IrPt in Cmmm / revTPSS / density of states within about 0.2 eV of the Fermi level: 1.164 states/eV per atom / mean Fermi velocity: 5.730 10⁵ m/s
B2 PdAl, under 10 GPa pressure / rSCAN / volume: 13.5 Å³ per atom
indium disilicate in C2/m, (001)-plane biaxial strain: -1% / GGA-PBE / energy relative to the unstrained cell: 1.544 meV/atom / mean in-plane stress, positive in tension: -2.016 GPa
MnFe₂Ni₃ in Pmmm / r²SCAN (remark: doubtful: it relaxed to a cell whose proportions differ from the given one's by over 8%) / volume: 11.7 Å³ per atom
CuAu-I ordered InGaAs₂, (001)-plane biaxial strain: +1.5% / vdW-DF-C09 / energy relative to the unstrained cell: 3.050 meV/atom / mean in-plane stress, positive in tension: 1.196 GPa
wurtzite aluminum arsenide in P6₃mc / PET-MAD-S 1.6 (machine-learned potential) / volume: 23.0 Å³ per atom [experiment: AlAs (F-43m): volume = 22.67 Å³/atom (diffraction)]
Ge3Si in P-6m2, -2% uniaxial strain along [0001] / GGA-PBEsol / volume: 21.9 Å³ per atom
LaLuGeI₂, 2D sheet, isotropic in-plane strain of +1.2% / HSE06@PBE / computed smallest direct gap: 1.053 eV